Measurements on GaSb (F-43m) find a shear modulus of 35.4 GPa (zincblende, isotropic polycrystal average), a Young's modulus of 76 GPa (sphalerite), a Poisson's ratio of 0.3 (sphalerite), a C11 of 88.5 GPa (ZnS type, single crystal, adiabatic) and a C12 of 40.33 GPa (298 K, ultrasonic wave velocities). With revPBE+D3, we obtain for zinc-blende GaSb an effective isotropic shear modulus μ of 31.3 GPa, an E_iso of 78.4 GPa, an effective isotropic Poisson ratio of 0.252, an elastic constant C11 of 81.0 GPa, an elastic constant C12 of 38.5 GPa and an elastic constant C13 of 38.5 GPa.

In the lab, Sr2MgSi2O7 (P-421m) shows a volume of 13.81 Å³/atom (293 K, diffraction). Calculations on Sr-åkermanite (Sr2MgSi2O7) (P-421m) with PBE yield a volume of 14.2 Å3/atom.

Measurements on CuCl2 (C2/m) find a formation enthalpy of -220.1 kJ/mol, or -0.7604 eV/atom (298 K). With B3LYP, we obtain for tolbachite (CuCl2) (remark: it relaxed far from the starting structure) an enthalpy of formation of -0.74 eV atom⁻¹.

Calculations on Be (#194) with vdW-DF-cx (remark: without LO-TO splitting) yield a highest phonon wavenumber at q = 0 (without LO–TO splitting) of 691 cm^-1.

Measurements on ZrSi2 (Cmcm) find a Young's modulus of 259.97 GPa and a Poisson's ratio of 0.22. With revPBE, we obtain for C49 ZrSi2 an effective isotropic shear modulus μ of 92.5 GPa, an E_iso of 221 GPa, an effective isotropic Poisson ratio of 0.197, an elastic constant C11 of 228 GPa, an elastic constant C12 of 73.5 GPa and an elastic constant C13 of 84.3 GPa.

Calculations on HgIn2S4 (Fd-3m) with PBE yield an enthalpy of formation of -0.46 eV atom⁻¹.

When La2 Mg1 O6 Ti1 (P21/c) is measured, a = 5.564 Å (powder XRD, on the paper's own axes). Calculations on La2 Mg1 O6 Ti1 (#14) with optB86b-vdW yield a length of lattice vector a of 5.555 Å, a b lattice parameter of 5.594 Å, a unit cell dimension c of 9.615 Å and a lattice angle β of 125.20 deg.

Calculations on Cu3CdTi4O12 (Im-3) with r2SCAN+D4 yield a spin magnetic moment of Cu of 0.64 Bohr magnetons.

Experiment gives B6 Nd1 (Pm-3m) a = 4.126 Å (CaB6 type, single crystal, X-ray diffraction). Calculations on B6 Nd1 (#221) with vdW-DF3-opt2 yield a length of lattice vector a of 4.118 Å.

With OFR2, we obtain for Ni31 Si12 (#150) a magnetic moment of 0.00 μB/atom.

Calculations on Bi2 Ca1 Mg2 (#164) (using the r2SCAN-rVV10 relaxed structure) with LC-ωPBE yield a calculated direct gap E_g^dir of 4.80 eV.

With PBE0, we obtain for Cr2 K3 P3 S12 (#14) (remark: it relaxed far from the starting structure; in its own antiferromagnetic order) a magnetic moment of 0.00 μB/atom.